First-principles data

Formula, Symmetry, Case, Functional, Remark, Result, expt.
Bi1 Cd1 In1 Mg1, "Pmmm, #47", -, r2SCAN+D3(BJ)-ATM, doubtful, excess enthalpy over a mechanical mixture of P4/mmm Mg2InBi and P4/mmm Cd2InBi -14.46 meV/atom, -
GaAl2As3, C2221, -, mBJ, -, hole effective mass (harmonic mean over directions) 0.268 m_0, -
Al1 H5 Rb2, "P4/mmm, #123", -, PET-OMAD-S (machine-learned potential), -, lowest optical phonon frequency at Γ (imaginary shown as negative) 72.27 cm-1, -
Zr2InN MAX phase, -, -, DFT-PBEsol, without LO-TO splitting, highest phonon wavenumber at q = 0 (without LO–TO splitting) 527 cm-1, -
TiZn3Ga3, R-3m, -, r2SCAN+SOC, -, computed bandgap energy 0.00 eV, -
Cl2 Hg1 Sb2 Te2, "C2/m, #12", -, DFT-PBEsol, -, G_Hill 7.35 GPa; Hill-averaged Young's modulus 19.66 GPa; Poisson's ratio (Voigt–Reuss–Hill average) 0.338; isotropic aggregate V_P 2.183 km/s; transverse wave speed c_T in a polycrystalline solid 1.081 km/s, -
ordered Ge0.4Sn0.6S1.4Se0.6, "P3m1, #156", -, rVV10, -, elastic stiffness constant C44 8.46 GPa; Poisson's ratio (Voigt–Reuss–Hill average) 0.294, -
ordered Cd0.75Hg0.25Te, "R3m, #160", +1.5% uniaxial strain along [1-100], DFT-r2SCAN, -, "computed direct gap E_g,dir 0.473 eV", "Cd0.75Hg0.25Te (alloy, F-43m): optical gap 1.15 eV (film, electrodeposited as x = 0.72, annealed at 300 C with Hg loss, optical absorption)"
NiAgIn4, P4/mmm, at 1.5 GPa, DFT-PBEsol, -, "near-Fermi-level density of states (DOS, window half-width ≈ 0.2 eV) 0.365 states/eV per atom", -
ordered Cd0.8Hg0.2Se0.2Te0.8, "R3m, #160", -, PBEsol+D3(BJ), doubtful: it includes the strain energy of another functional's geometry, ΔH_f -0.24 eV per atom, -
SrYLiSe3, Cmcm, -, DFT-PBEsol, -, ΔH_f -1.82 eV per atom, -
MgZn2O3, I-4m2, -1.5% biaxial strain in the (110) plane, PBEsol+D3, -, strain energy 1.370 meV/atom; mean in-plane stress (negative in compression) -1.327 GPa, -
Pt1 Rh1 Sc1 Sn1, "I-4m2, #119", -, PET-MAD-S 1.6 (machine-learned potential), without LO-TO splitting, highest phonon wavenumber at q = 0 (without LO–TO splitting) 250 cm-1, -
O4 Pb1 Sr2, "I4/mmm, #139", -, DFT (LDA), -, computed bandgap energy 1.34 eV, "O4 Pb1 Sr2 (Pbam): optical gap 1.75 eV (roughly, at room temperature, by diffuse reflectance, on a powder)"
C2 Si1 V1 W2, "Cm, #8", -, DFT-HSE06, -, "near-Fermi-level density of states (DOS, window half-width ≈ 0.2 eV) 0.420 states/eV per atom", -
Cu2 Hg1 Se2 Sn1 Te2, "Fmm2, #42", -, PBEsol+D3(BJ), -, "near-Fermi-level density of states (DOS, window half-width ≈ 0.2 eV) 0.109 states/eV per atom", -